Within PBEsol+U, HgMn₃STe₃ (space group C2) is found to have a largest spin moment on one atom of 4.486 μB.
Within r²SCAN+SOC, CsCl-type cobalt monosilicide (-0.75% biaxial strain in the (001) plane) is found to have a largest spin moment on one atom of 0.921 μB and a largest orbital moment on one atom, in size of 0.016 μB.
Within hybrid DFT (HSE06), MnCd3Se4 (space group P-42m) is found to have a largest spin moment on one atom of 4.560 μB.
Within DFT-LDA, Ag₂FeS₄Sn (space group Fmm2) is found to have a largest spin moment on one atom of 2.996 μB.
hexagonal FeInO₃ (at 9 GPa) was studied in DFT (r2SCAN) (remark: not the ground state), where its largest spin moment on one atom equals 3.971 μB.
cubic manganese hexafluorozirconate (-0.5% biaxial strain in the (001) plane) was studied in r²SCAN+rVV10, where its largest spin moment on one atom equals 4.418 μB, its energy relative to the unstrained cell equals 0.553 meV/atom and its mean in-plane stress, positive in tension equals -1.046 GPa.
Within DD-RSH-CAM, NiSiO3 (space group R-3) (-2.25% uniaxial strain along [0001]) is found to have a largest spin moment on one atom of 1.837 μB.
Within PBEsol+U, CsLiMnTe₂ (space group I4̄m2) (remark: not the ground state) is found to have a largest spin moment on one atom of 4.579 μB.
Cd₅Mn₃Se₄Te₄ (space group R3m) was studied in DFT (r2SCAN) (remark: not the ground state), where its largest spin moment on one atom equals 4.597 μB.
Within hybrid DFT (HSE06), YVOSe2 (space group C2/m) (at 10 GPa) is found to have a largest spin moment on one atom of 1.853 μB.
NbO₄Ti (space group I4̄m2) (+2% uniaxial strain along [001], other dimensions held) was studied in hybrid DFT (HSE06), where its largest spin moment on one atom equals 0.601 μB.
Within PBE0, CaFeOS (space group P2₁) is found to have a largest spin moment on one atom of 3.505 μB.
gadolinium orthoniobate (space group I4₁/amd) was studied in PBE0, where its largest spin moment on one atom equals 6.945 μB.
Within r²SCAN+D3(BJ), caesium hexafluoroosmate(V) (space group R3̄m) is found to have a largest spin moment on one atom of 1.673 μB.
BeMnO₄Zn₂ (space group I4̄2m) (-0.8% uniaxial strain along [110]) was studied in DFT (PBEsol), where its largest spin moment on one atom equals 4.014 μB, its energy relative to the unstrained cell equals 0.292 meV/atom and its uniaxial stress, positive in tension equals -1.103 GPa.
Within DD-r²SCANH, F₆MnSn (space group Fm3̄m) (remark: not the ground state) is found to have a largest spin moment on one atom of 4.537 μB.
Within DFT-LDA, CoLi₂S₄Sn (space group I4̄2m) is found to have a largest spin moment on one atom of 2.249 μB.
Mo₂SSe₇V₂ (space group P3m1) was studied in HISS, where its largest spin moment on one atom equals 1.292 μB.
PtNi3O6 (space group R3) (+2% biaxial strain in the (0001) plane) was studied in r²SCAN+rVV10, where its largest spin moment on one atom equals 1.608 μB, its energy relative to the unstrained cell equals 8.409 meV/atom and its mean in-plane stress, positive in tension equals 6.949 GPa.
F₆FeLa (space group Fm3̄m) (+1.6% biaxial strain in the (110) plane, other dimensions held) was studied in PBEsol+U, where its largest spin moment on one atom equals 4.517 μB.
As measured, NiMoO4 (C2/m) has an ordered moment of 1.45 μB (for Ni, 1.5 K, neutron powder diffraction). wolframite-type nickel(II) molybdate (space group P2/c) was studied in M05 (remark: not the ground state), where its largest spin moment on one atom equals 1.694 μB.
Within HISS, H₆OsY (space group R3̄m) (remark: doubtful: the result may have an error that comes from the set-up or the analysis) is found to have a largest spin moment on one atom of 0.463 μB.
FPrS (space group P4/nmm) was studied in WC, where its largest spin moment on one atom equals 1.987 μB.
Within TPSSh, CrF₆GeIn (space group P3) is found to have a largest spin moment on one atom of 2.846 μB.